Simulation summary

crystal; symmetry; case; functional; result; expt.
cubic EuF₂; -; -; LDA; TO phonon frequency at Γ 196 cm⁻¹; zone-centre TO phonon = 194 cm⁻¹ (fluorite, infrared-active F1u mode)
BeAlSiO4(OH); P21/c; -; vdW-DF3-opt2; "elastic stiffness constant C33 308 GPa; elastic stiffness constant C44 103 GPa; elastic stiffness constant C66 76.8 GPa"; -
hexagonal WC; P-6m2, No. 187; -; rev-vdW-DF2; bulk modulus 394 GPa; bulk modulus = 384 GPa (WC type)
hematite (Fe₂O₃); -; -; PBEsol, at 300 K with vibrations, on the crystal relaxed again in that; volume 9.7 Å^3/atom; volume = 10.04 Å³/atom (diffraction)
uvarovite (Cr₂Ca₃Si₃O₁₂); -; -; revTPSS; bulk modulus 152 GPa; bulk modulus = 162 GPa (uvarovite, powder, isothermal, static compression)
zabuyelite (Li₂CO₃); -; -; PBE; E_form -1.91 eV atom⁻¹; formation enthalpy = -1215.9 kJ/mol (298 K)
c-BP; -; -; PBEsol; bulk modulus 169 GPa; bulk modulus = 172 GPa
rutile MnF₂; P4₂/mnm, No. 136; -; rVV10; "orientation-averaged shear modulus G 23.8 GPa; Young's modulus (isotropic average) 65.6 GPa; Poisson coefficient ν in the isotropic approximation 0.381; elastic stiffness constant C11 99.2 GPa; elastic stiffness constant C12 87.2 GPa; elastic stiffness constant C13 76.7 GPa"; shear modulus = 31.65 GPa (rutile, 300 K, Hill average of single-crystal constants, pulse ultrasonic), Poisson's ratio = 0.349 (rutile, 293 K, Hill average of single-crystal constants, pulse ultrasonic), C11 = 101.9 GPa (295 K, average of earlier room-temperature measurements), C12 = 78 GPa (rutile, single crystal, resonance frequency), C13 = 72.6 GPa (single crystal, 200 K, ultrasonic velocity)
In₄P₆S₁₈; P2₁/c, No. 14; -; r2SCAN; E_form -0.48 eV atom⁻¹; -
Cu₂Sb; P4/nmm, No. 129; -; LAK; E_form 0.04 eV atom⁻¹; formation enthalpy = -12.6 kJ/mol (γ)
Li₂SO₄·H₂O; P2₁, No. 4; on the r2SCAN structure; HSE06 with spin-orbit coupling; computed band-gap energy 7.70 eV; -
Cu₂SrO₂; I4₁/amd, No. 141; -; PBE0; "cell length a 5.494 Å; cell length c 9.795 Å"; a = 5.48 Å (single crystal, X-ray diffraction)
hcp Mg; P6₃/mmc, No. 194; -; revPBE; "elastic stiffness constant C33 62.2 GPa; elastic stiffness constant C44 17.3 GPa; elastic stiffness constant C66 16.9 GPa"; C33 = 61.35 GPa (hcp, single crystal, 298 K, adiabatic), C44 = 16.4 GPa (hcp, single crystal), C66 = 17.38 GPa (hcp, 240 K)
berthierite (FeSb₂S₄); Pnma, No. 62; -; LAK; volume 24.4 Å^3/atom; volume = 21.65 Å³/atom (diffraction)
Ag2GeS3; Cmc21; -; PBE; volume 23.0 Å^3/atom; volume = 22.06 Å³/atom (diffraction)
scheelite-type WPbO₄; I4₁/a, No. 88; on the r2SCAN structure; AFQMC; atomisation energy per atom 5.88 eV atom⁻¹; -
Ca3Al2Si3O12; Ia-3d; -; BLYP; E_form -3.13 eV atom⁻¹; formation enthalpy = -6632.8 kJ/mol, or -3.4372 eV/atom (grossular, 298 K, calorimetry)
CoSb₃ skutterudite; -; on the r2SCAN structure; LC-ωPBE; computed minimum direct band gap 4.53 eV; band gap = 0.23 eV (skutterudite)
Gd₅Si₃; P6₃/mcm, No. 193; -; rVV10; magnetization M 4.66 μB/atom; -
klockmannite CuSe; -; -; LAK; "cell length a 4.066 Å; cell length c 17.752 Å"; a = 3.976, c = 17.243 Å (B18)
α-BeCl₂; Ibam, No. 72; -; HSE06; computed minimum direct band gap 7.73 eV; -
tetragonal Mo₅Si₃; -; -; PBE; "cell length a 9.687 Å; cell length c 4.916 Å"; a = 9.648, c = 4.903 Å (tetragonal D8m (W5Si3 type), 300 K, powder XRD refinement)
potassium red bronze (Mo₃KO₉); -; on the r2SCAN structure; QSGW; computed band-gap energy 1.63 eV; -
GaCoFe₂; F-43m, No. 216; -; HSE06+D3; E_form -0.12 eV atom⁻¹; -